Calculated properties

compound; symmetry; system; functional; remark; result; experiment
CoCu3Ga6; P3m1; (11-20) surface; r²SCAN; -; ΔE_ads of undissociated NH3 at the r²SCAN level -0.60 eV; -
Pb3GeTe4; P4/mmm; (110) surface; r2SCAN+rVV10; -; IP 4.7 eV; -
orthorhombic CsSmCdTe3; Cmcm; -; r2SCAN+rVV10; -; volume per atom 38 Å³/atom; volume = 37.87 Å³/atom (293 K, diffraction)
RbGaSe2; C2/c; -; r2SCAN+rVV10, with faces that a learned potential relaxed and DFT didn't; -; 5 nm particle formation energy from slabs optimized with a machine learning potential rather than DFT -1.039 eV/atom; -
triclinic PbZr15O32; P1; (01-2) surface; r²SCAN; -; surface energy σ 1.4 J m-2; -
cubic magnesium polonide; F-43m; -; HSE06; -; computed band gap 1.9 eV; -
tetragonal NaInTe2; I-42d; (101) surface; r²SCAN; -; surface energy σ 0.3 J m-2; -
Lu11Y12TaO26(O2)11; P1; -; r²SCAN; -; "volumetric mass density 7.29 g cm⁻³; energy relative to competing phases 54 meV atom⁻¹; crystal binding energy relative to isolated atoms 6.56 eV/atom"; -
tetragonal Cd4TeSeS2; I-42m; Va_Cd⁰; r2SCAN+rVV10; -; vacancy-induced change in total magnetic moment 0.00 Bohr magnetons; -
L21 ScCu2Ga; -; -; PBEsol; -; magnetic moment per atom 0.0 μB per atom; -
SrPdIn6; P4/mmm; -; r²SCAN; -; magnetic moment per atom 0.0 μB per atom; -
PdTe5; P2/m; -; r2SCAN, with faces that a learned potential relaxed and DFT didn't; -; 5 nm particle formation energy from slabs optimized with a machine learning potential rather than DFT -0.033 eV/atom; -
tetragonal Ti4O5; I4/m; -; PBEsol; -; "volumetric mass density 5.10 g cm⁻³; energy relative to competing phases 39 meV atom⁻¹; density of states at the Fermi level 0.39 per eV per atom"; -
orthorhombic Sr2BeO3; Cmce; -; HSE06; -; computed band gap 5.5 eV; -
monoclinic MnAu8Sc7S16; C2/m; -; r2SCANh; -; volume per atom 22 Å³/atom; -
rhombohedral Zn2ScSbO6; R3; -; r²SCAN; -; heat of formation -2.2 eV/atom; -
chalcopyrite cadmium silicon diphosphide; -; -; G₀W₀@r2SCAN (with r2SCAN's spin-orbit coupling added); -; "computed E_g^dir (G0W0+SOC) 2.12 eV; computed minimum direct gap minus fundamental gap from G0W0 with spin-orbit coupling 0.00 eV"; -
NiAl2O4; Imma; (001) surface; r²SCAN; may be polar; surface energy σ 1.9 J m-2; -
orthorhombic HfCoP; Pnma; -; PBEsol; -; computed band gap 0.0 eV; -
monoclinic zinc molybdenum oxide; P2/c; (010) surface; the study of adsorption in HSE06 (starting from r2SCAN's structures); -; "CO adsorption energy (HSE06) -0.18 eV; H2O adsorption energy (HSE06) -0.58 eV; HSE06 adsorption energy difference (CO minus H2O) 0.40 eV"; -
Sc3SiSe2; C2/c; (10-1) surface; r²SCAN; -; surface energy σ 0.7 J m-2; -
triclinic Cd7ZnSn8As12P4; P1; NM calculation; r2SCAN+rVV10; -; volume per atom 27 Å³/atom; -
orthorhombic Na2AuBi; Cmcm; -; r²SCAN; -; magnetic moment per atom 0.0 μB per atom; -
orthorhombic Y4IrCu3; Pmm2; (001) surface; r²SCAN; -; surface energy σ 0.9 J m-2; -
orthorhombic SrGd2O4; Pnma; (100) surface; r2SCAN+rVV10; -; surface energy σ 1.3 J m-2; -
orthorhombic NbMo3B4; Amm2; (211) surface; the study of adsorption in BEEF-vdW (on RPBE's structures); -; "standard deviation of the hydrogen adsorption energy over the BEEF-vdW ensemble 0.08 eV; BEEF-vdW ensemble standard deviation of the CO adsorption energy 0.10 eV; Bayesian error estimate (BEEF-vdW) for the difference in hydrogen and CO adsorption energies 0.10 eV"; -
trigonal Zr48Be; P-31m; NM calculation; r²SCAN; -; volume per atom 23 Å³/atom; -
BaNb2V2O11; R-3m; -; an optimally tuned hybrid with spin-orbit coupling; -; computed band gap 4.0 eV; -
Sc2Pt3Si5; Ibam; (021) surface; r²SCAN; -; E_vac − E_F 4.6 eV; -
B2 MnZn; -; -; OFR2; -; "largest atomic magnetic moment 3.51 Bohr magnetons; magnetisation μ_0M 0.00 T; absolute spin polarisation at the Fermi level 0.00 %; energy gain of the FM state over the most stable alternative spin configuration -8 meV per magnetic atom"; Mn0.50Zn0.50 (alloy, β1, CsCl type, Pm-3m): ordered moment = 3.4 μB (for Mn, canted, total Mn moment, neutron diffraction)
orthorhombic Ag2ZnAl; Pmm2; -; r²SCAN; -; heat of formation 0.0 eV/atom; -
rhombohedral Sc4HfSiN4; R-3m; -; r²SCAN; -; heat of formation -1.8 eV/atom; -